Calculated properties

Sc₅As₄Se (R3m, rhombohedral) by DFT-r2SCAN → mean atomic volume 20.7 Å³/atom
InGaAl2N4 (I-42m) by DFT-HSE06 → calculated bandgap energy 3.13 eV
AlV₃O₉ (C2/c, monoclinic) by DFT-r2SCAN → shear modulus G 35 GPa, modulus of elasticity in tension 85 GPa
ScTiC₂ (R3̄m, rhombohedral) by DFT-r2SCAN → D_calc 4.28 g/cm^3, signed distance to the hull of all other phases (positive above) 157 meV per atom, crystal binding energy relative to isolated atoms 6.62 eV atom⁻¹, electronic DOS g(E_F) 0.44 per eV per atom
Al2Se3 (Cc) by DFT-HSE06 → mean atomic volume 25.3 Å³/atom [measured: volume = 24.63 Å³/atom (diffraction)]
Be₂C (Fm3̄m, cubic) by the study of doping limits (r²SCAN, against HSE06's band edges) → Fermi-level limit for hole doping, measured upward from the top of the valence band -0.74 eV, CBM energy minus n-type Fermi-level pinning energy 0.36 eV
ZrMnSi (P4/nmm, tetragonal) by DFT-r2SCAN → compression modulus 129 GPa
Cs₃Li₂CuTe₃ (Cmme, orthorhombic) by DFT-HSE06 → calculated bandgap energy 2.33 eV
Th₂SiC (R3̄m, rhombohedral) by r²SCAN+rVV10 → compression modulus 117 GPa
La2SnO (P4/nmm) by r²SCAN+rVV10 → mean atomic volume 26.3 Å³/atom
TiTaC₂ (R3̄m, rhombohedral) by DFT-r2SCAN → mean atomic volume 10.7 Å³/atom
AgTaWS₄ (Cmcm, orthorhombic) by r²SCAN+rVV10 → shear modulus G 34 GPa, modulus of elasticity in tension 90 GPa